Simulation summary

PET-OMat-S (machine-learned potential) gives MgHfZrAg intermetallic [P4mm] (remark: without LO-TO splitting) a top zone-centre optical mode of 214 cm-1.
SevenNet-0 (machine-learned potential) predicts that ZrAgZn intermetallic [P6̄m2] (remark: without LO-TO splitting) has a top zone-centre optical mode of 181 cm-1.
r²SCAN gives Y3Zn2CdIn6 [C2/m] (+2% uniaxial strain along [010]) (remark: without LO-TO splitting) a top zone-centre optical mode of 186 cm-1.
HSE gives Ac₄N₂O₃ [C2/m] (remark: without LO-TO splitting) a top zone-centre optical mode of 551 cm-1.
r²SCAN gives YInO3 [Pnma] (remark: without LO-TO splitting) a top zone-centre optical mode of 630 cm-1. Experiment gives YInO3 (P63cm) a highest zone-centre phonon of 611 cm⁻¹ (powder, 295 K, Raman).
HSE12 predicts that In2Al2PAs3 [P-4m2] (+2% biaxial strain in the (110) plane, other dimensions held) (remark: without LO-TO splitting) has a top zone-centre optical mode of 370 cm-1.
GGA-PBEsol predicts that Ac₂Cs₂SeS₃ [Pm] (uniaxial [100] strain of +0.8%) (remark: without LO-TO splitting) has a top zone-centre optical mode of 227 cm-1.
HSE predicts that Au₂In₃Ag intermetallic [P4̄m2] (remark: without LO-TO splitting) has a top zone-centre optical mode of 152 cm-1.
HSE predicts that CdLi₂SiSe₄ [I4̄] (uniaxial [100] strain of -1.6%) (remark: without LO-TO splitting) has a top zone-centre optical mode of 421 cm-1.
r2SCAN+D4 predicts that the gold bismuth sulfide AuBiS₂ [R3̄m] (remark: without LO-TO splitting) has a top zone-centre optical mode of 396 cm-1.
r²SCAN predicts that the lithium cadmium iodide Li₂CdI₄ [I4̄2m] (remark: without LO-TO splitting) has a top zone-centre optical mode of 288 cm-1.
MACE-MPA-0 (machine-learned potential) predicts that Sb3GaP4 [P3m1] (on the lattice of In3GaP4) (remark: without LO-TO splitting) has a top zone-centre optical mode of 296 cm-1.
GGA-PBEsol predicts that In₃Au₄Zn intermetallic [P4/mmm] (remark: without LO-TO splitting) has a top zone-centre optical mode of 145 cm-1.
MACE-MPA-0 (machine-learned potential) predicts that TaNbWMo intermetallic [I4/mmm] (remark: without LO-TO splitting) has a top zone-centre optical mode of 233 cm-1.
PET-MAD-S 1.6 (machine-learned potential) predicts that the francium potassium bromide FrK₃Br₄ [Cmmm] (at the lattice parameters of FrK₃Cl₄) (remark: without LO-TO splitting) has a top zone-centre optical mode of 168 cm-1.
LDA gives the hafnium zirconium carbide Hf₃ZrC [Pm3̄m] (remark: without LO-TO splitting) a top zone-centre optical mode of 523 cm-1.